LiYGa4 (P-6m2): calculated and measured properties

Lattice constant c. Calculations give 6.901 Å with PBE and 6.908 Å with r2SCAN. Experiment gives 6.872 Å (diffraction).

Lattice constant a. Calculations give 4.292 Å with r2SCAN and 4.365 Å with PBE. In the lab it is 4.317 Å (diffraction).

Volume. Calculations give 18.83 Å³/atom with SevenNet-0 (machine-learned potential), 18.84 Å³/atom with PBE, 18.42 Å³/atom with r2SCAN and 18.19 Å³/atom with r²SCAN+rVV10. Measurements give 18.48 Å³/atom (diffraction).